DFT results

* B1 aluminum nitride, -0.8% [111] uniaxial strain: HSE06 hybrid DFT calculated minimum direct band gap 7.336 eV [expt.: AlN (F-43m): smallest direct gap 5.93 eV (film, spectroscopic ellipsometry)]
* Hf2FePd9 in P-3m1, #164: HSE06 hybrid DFT (remark: not the ground state) magnetic moment per atom 0.38 μB per atom
* SrNa6F8 in R-3, #148: DFT (PBEsol) static k value 6.2
* Bi2S2Se in R-3m, +1.6% uniaxial strain along [1-100], other dimensions held: r2SCAN+D3(BJ) mean distance to the closest neighbouring atom 2.802 angstrom, shortest S–neighbor distance in the first coordination shell 2.734 angstrom, maximum distance from S to its first-shell neighbors 2.751 angstrom
* CsAgSe in P4/nmm, #129: HSE06 hybrid DFT calculated minimum direct band gap 1.643 eV
* KRb3Sr4Bi4 in I4mm, #107: DFT (PBEsol) (remark: doubtful) direction-averaged optical dielectric constant 7.115, orientationally averaged refractive index in the long-wavelength limit 2.667
* RuNi2Ag in R-3m, #166: HSE06 hybrid DFT formation enthalpy 0.35 eV per atom
* InGeGaTe3 in P3m1, #156: DFT (PBEsol) c-axis resistivity–mean free path product 19.48 10⁻¹⁶ Ω m²
* Hf2ZrTi3N6 in C2/m, #12, external pressure of 6 GPa: r2SCAN+rVV10 mean atomic volume 10.4 Å3/atom
* TiCrN2 in P4/mmm, #123: HSE06 hybrid DFT electronic density of states near the Fermi level (within about 0.4 eV) 0.221 states/eV per atom, spin polarisation near the Fermi level -28.20 %, largest local spin magnetic moment μ_spin 2.356 μB
* BaV2As2O11 in R-3m, #166, keeping the BaTa2As2O11 lattice: r2SCAN meta-GGA calculated band gap 0.60 eV
* Cs3RbLi2P2 in Pm, +3% uniaxial strain along [100], other dimensions held: HSEsol calculated band gap 1.44 eV
* Ag2PbTiS2Se2 in C2, #5: MGGAC directionally averaged hole effective mass (harmonic mean) 0.319 mₑ
* LuMoN3 in Cmcm, #63, keeping the BiMoN3 lattice: DFT (PBEsol) mean distance to the closest neighbouring atom 1.975 angstrom, average distance from the Lu site to its 5 nearest neighbors 2.431 angstrom
* Zr3N2 in R-3m, #166, external pressure of 4.5 GPa: HISS mean atomic volume 14.0 Å3/atom
* YCu2Si2 in I4/mmm, #139: vdW-DF3-opt2 electronic density of states near the Fermi level (within about 0.2 eV) 0.234 states/eV per atom
* FeB (iron monoboride) in P-6m2, #187: r2SCAN meta-GGA min. optical phonon freq. at Γ (imag. as negative) 569.1 cm⁻¹
* In4NPAs2 in R3m, #160: r2SCAN+SOC mean atomic volume 24.4 Å3/atom
* IrNiSn4 in P4/mmm, #123: BEEF-vdW formation enthalpy -0.19 eV per atom
* Ti2CAs in R-3m, #166: DFT (PBEsol) (remark: doubtful) ω_p ∥ c 3.216 eV, c-axis resistivity–mean free path product 15.30 10⁻¹⁶ Ω m²
* ZrTaIr2 in Pm, #6: r2SCAN meta-GGA a 3.090 angstrom, cell length b 4.377 angstrom, lattice parameter c 5.331 angstrom, theoretical density 15.78 g/cm³, mean distance to the closest neighbouring atom 2.685 angstrom, angle between the a and c axes of the conventional cell 106.6 deg
* BePd2 in I4/mmm, #139: r2SCAN meta-GGA calculated band gap 0.00 eV
* Y2NS in P63/mmc, #194, keeping the Sc2NS lattice: LAK calculated band gap 0.00 eV
* hexagonal gallium(II) telluride, +2.4% [1-100] uniaxial strain: r2SCAN+D3(BJ) mean atomic volume 30.9 Å3/atom [expt.: unstrained GaTe (C2/m): volume 29.94 Å³/atom (diffraction)]
* SnSi5 in I-4m2, #119, external pressure of 4.5 GPa: DFT (PBEsol) min. optical phonon freq. at Γ (imag. as negative) 71.49 cm⁻¹, κ_l,avg (300 K) 34.11 W/m·K, lattice thermal conductivity perpendicular to the c axis at 300 K 40.26 W/m·K, mean phonon thermal conductivity κ_ph at 300 K, excluding phonon-isotope scattering 36.81 W/m·K
* TiCuAl in P63/mmc, #194: vdW-DF3-opt1 electronic density of states near the Fermi level (within about 0.2 eV) 0.941 states/eV per atom
* WSSe in P-6m2, +2.4% shear strain between [1-100] and [0001]: rVV10 (remark: without LO-TO splitting) highest optical phonon frequency at Γ 404 cm⁻¹ [expt.: WSSe (Janus 2H-type monolayer, P3m1): highest zone-centre phonon 423 cm⁻¹ (monolayer, 10 K, Raman)]
* AuTeH in P-1, #2: r2SCAN+D3(BJ) formation enthalpy 0.01 eV per atom
* Sr2Au2ZnSi5 in Amm2, #38: r2SCAN meta-GGA min. optical phonon freq. at Γ (imag. as negative) 69.95 cm⁻¹
* Zn4AsPN6 in Cm, #8, biaxially strained by +2% in the (010) plane: DFT (PBEsol) static k value 11.8
* Ni2AuIn in P4/mmm: RPA@r2SCAN formation enthalpy -0.11 eV per atom
* rhombohedral BiAlO3 in R3c: r2SCAN meta-GGA mean atomic volume 11.1 Å3/atom